DFT results

RPBE run on tetragonal CdIn2Se4 (I-42m, no. 121) finished: atomic volume = 31.8 Å^3/atom
PBEsol run on Sn2Si2CGe3 (Amm2), +1.5% uniaxial strain along [010] finished: atomic volume = 21.4 Å^3/atom
r²SCAN+D3(BJ) run on triclinic AuO2F6 (P-1, no. 2), at 2 gigapascals finished: atomic volume = 11.7 Å^3/atom; vs measured: AuO2F6 (P-1) at ambient pressure: volume = 13.06 Å³/atom (diffraction)
PW91 run on cubic Ti3Sn (Fm-3m, no. 225) finished: atomic volume = 18.0 Å^3/atom